Simulation summary

Sn3Si5 (No. 160) / GGA-PBEsol / stiffness matrix element C33 128.8 GPa / stiffness matrix element C44 26.59 GPa / Voigt-Reuss-Hill Poisson ratio ν_VRH 0.312 / estimated Vickers hardness (empirical correlation) 4.006 GPa / longitudinal sound velocity vl (polycrystalline) 4.845 km s⁻¹ / speed of sound (shear waves, polycrystal) 2.531 km s⁻¹
Na2YBiTeSe3 (No. 6) / r2SCAN+D3(BJ)-ATM / hole effective mass mh* harmonically averaged over directions 0.766 m0 / excess enthalpy over a mechanical mixture of P2/m Na2YBiSe4 and P2/m Na2YBiTe4 7.059 meV atom⁻¹
Ru3As10P2 (No. 2) / GGA-PBEsol / speed of sound (shear waves, polycrystal) 3.394 km s⁻¹ / Debye temperature derived from elastic moduli 426.6 K
Sc2HfAlC (No. 123) / r²SCAN / lattice parameter a 4.466 angstrom / lattice parameter c 4.482 angstrom / density 5.710 g/cm³ / mean nearest-neighbor separation 2.420 angstrom / avg. distance from Al to its 12 NNs 3.162 angstrom
Ti2Sn3S7Se3 (No. 156) / rVV10 / lowest zone-centre optic mode frequency (negative when imaginary) 15.17 1/cm
wurtzite MgTe (P63mc), +1.5% biaxial strain in the (0001) plane / GGA-PBEsol / volume per atom 34 A^3/atom [expt.: unstrained MgTe (P63mc): volume 33.00 Å³/atom (diffraction)]
Zr3V3C5N (No. 123) / r²SCAN / volume per atom 11 A^3/atom
InGa4P2As3 (R3m), -2.4% biaxial strain in the (0001) plane / HSE / strain perpendicular to the (0001) plane 1.137 %
TiRhAg2Al8 (No. 89) / GGA-PBEsol (remark: without LO-TO splitting) / highest-frequency Γ mode without LO–TO splitting 347 1/cm
RbKMg2Sb2 (P4mm) / r²SCAN / lattice parameter a 4.853 angstrom / lattice parameter c 8.450 angstrom / density 3.476 g/cm³ / mean nearest-neighbor separation 3.176 angstrom
CdBi2PbO6 (No. 146) / BLYP / E_form -1.1 eV atom⁻¹
V2AgPd5 (No. 139), using the V2NiPd5 cell parameters / r²SCAN / mean nearest-neighbor separation 2.702 angstrom / avg. NN distance at the Ag site (12 neighbors) 2.710 angstrom